{"compound": "Sn₃CuAu₂", "space_group": "C2/m, no. 12", "system": "-2% uniaxial strain along [010]", "method": "GGA-PBEsol", "calculated E_gap [eV]": 0.00}
{"compound": "CuLi₄AsF₃", "space_group": "P6/mmm, no. 191", "system": "at 3 GPa", "method": "WC", "calculated E_gap [eV]": 0.00}
{"compound": "hexagonal ZnLiSb", "space_group": "P6₃mc, no. 186", "system": "at 1.5 GPa", "method": "PBE+D3", "calculated E_gap [eV]": 0.47}
{"compound": "Bi2SSeTe", "space_group": "R3m", "system": "R3m order with 50% unlike pairs", "method": "PBE+D3(BJ)", "calculated E_gap [eV]": 0.20}
{"compound": "ZnCd₂Se₃", "space_group": "I4̄m2, no. 119", "system": "-1% biaxial strain in the (001) plane", "experiment": "unstrained ZnCd2Se3 (alloy, P63mc): band gap = 1.99 eV (295 K, photoluminescence)", "method": "PBE0@PBE", "calculated E_gap [eV]": 2.15}
{"compound": "Mg2TiGeO6", "space_group": "R3", "system": "-2% biaxial strain in the (0001) plane", "method": "HSE", "calculated E_gap [eV]": 5.21}
{"compound": "Be₂RbBO₃F₂", "space_group": "R32, no. 155", "experiment": "optical gap = 8.18 eV (UV absorption edge)", "method": "HSE06@PBE", "calculated E_gap [eV]": 7.92}
{"compound": "CoCuGeSi", "space_group": "Pmc21", "system": "+1.2% uniaxial strain along [010]", "method": "AM05", "calculated E_gap [eV]": 0.00}
{"compound": "ordered Ge₀.₅SiSn₀.₅C", "space_group": "P3m1, no. 156", "system": "+0.75% biaxial strain in the (0001) plane", "method": "PBE+rVV10L", "calculated E_gap [eV]": 0.00}
{"compound": "Al₅BN₆", "space_group": "R3, no. 146", "system": "-1.2% uniaxial strain along [0001]", "method": "GGA-PBEsol", "calculated E_gap [eV]": 4.32}
{"compound": "ordered In₀.₅Ga₁.₅O₃", "space_group": "R3, no. 146", "system": "+2% biaxial strain in the (0001) plane", "experiment": "In0.5Ga1.5O3 (alloy): band gap = 4.55 eV (film)", "method": "GW (G0W0 from PBE)", "calculated E_gap [eV]": 3.28}
{"compound": "ordered BiSbSe₁.₅Te₁.₅", "space_group": "Cm, no. 8", "system": "-3% uniaxial strain along [010]", "method": "PBE+D3(BJ)", "remark": "doubtful: the gap is so narrow that the bands may be crossed or inverted", "calculated E_gap [eV]": 0.11}
{"compound": "MoTiZr₂N₄", "space_group": "I4̄m2, no. 119", "system": "-1% biaxial strain in the (001) plane", "method": "r²SCAN", "calculated E_gap [eV]": 0.00}
{"compound": "PbTlMg₁₀", "space_group": "C2, no. 5", "method": "revTPSS", "calculated E_gap [eV]": 0.00}
{"compound": "In₂YN₃", "space_group": "P3̄m1, no. 164", "method": "GGA-PBEsol", "calculated E_gap [eV]": 0.93}
{"compound": "h-BN", "space_group": "P63/mmc", "system": "at 1.5 GPa", "experiment": "BN (hexagonal, P63/mmc) at ambient pressure: band gap = 6.4 eV (approximate)", "method": "LDA", "calculated E_gap [eV]": 2.93}
{"compound": "ordered GaTe₀.₅Se₀.₅", "space_group": "P4/mbm, no. 127", "experiment": "GaTe0.5Se0.5 (alloy, monoclinic, C2/m): band gap = 1.8 eV (nanostructure, photoluminescence)", "method": "GGA-PBE", "calculated E_gap [eV]": 0.33}
{"compound": "Ti₂SnPb₃O₉", "space_group": "P4/mmm, no. 123", "method": "PBE0", "calculated E_gap [eV]": 3.67}
{"compound": "CrFeCoZn", "space_group": "F-43m", "method": "GGA-PBEsol", "calculated E_gap [eV]": 0.00}
{"compound": "NbYO₄", "space_group": "I4̄m2, no. 119", "system": "at 12 GPa", "experiment": "NbYO4 (monoclinic fergusonite, C2/c) at ambient pressure: band gap = 4.55 eV (powder, UV-vis diffuse reflectance)", "method": "GGA-PBE", "calculated E_gap [eV]": 1.93}
{"compound": "Fe₃RuC₄", "space_group": "R3, no. 146", "method": "GGA-PBE", "calculated E_gap [eV]": 0.24}
{"compound": "Ga4PAs3", "space_group": "Amm2", "system": "+2.4% uniaxial strain along [100]", "experiment": "Ga4PAs3 (alloy, F-43m): band gap = 1.72 eV (film, photoluminescence)", "method": "HSE06@PBE", "calculated E_gap [eV]": 0.98}
{"compound": "In₂Na₂O₃Se", "space_group": "Imm2, no. 44", "method": "PBE+D3(BJ)", "calculated E_gap [eV]": 0.27}
{"compound": "demicheleite-(I) (BiSI)", "space_group": "Pnma", "experiment": "band gap = 1.5 eV (powder, room-temperature diffuse reflectance)", "method": "LDA", "calculated E_gap [eV]": 1.51}
{"compound": "AlCu₂Pt₂", "space_group": "I4/mmm, no. 139", "method": "SCAN", "calculated E_gap [eV]": 0.00}
{"compound": "Sn3P2", "space_group": "Pn-3m", "system": "on the lattice of Zn3P2", "method": "HSE", "calculated E_gap [eV]": 0.00}
{"compound": "Ni3Si", "space_group": "Pm-3m", "experiment": "band gap = 0 eV (metallic, no gap)", "method": "GGA-PBE", "calculated E_gap [eV]": 0.00}
{"compound": "AlGa₂Cu₃O₆", "space_group": "C2/m, no. 12", "method": "LDA", "calculated E_gap [eV]": 1.12}
{"compound": "ordered In₀.₅Ga₀.₂₅Al₀.₂₅N", "space_group": "Pm, no. 6", "system": "+1% uniaxial strain along [010]", "method": "HSE06@PBE", "calculated E_gap [eV]": 1.70}
{"compound": "SnCuAg₂", "space_group": "Pmm2, no. 25", "system": "+1% uniaxial strain along [001], other dimensions held", "method": "GGA-PBEsol", "calculated E_gap [eV]": 0.00}
{"compound": "Ge₅Si", "space_group": "P6̄2m, no. 189", "method": "GGA-PBE", "calculated E_gap [eV]": 0.00}
{"compound": "rhombohedral AlLaO₃", "experiment": "band gap = 5.6 eV (single crystal, optical measurement)", "method": "PBE0", "calculated E_gap [eV]": 6.28}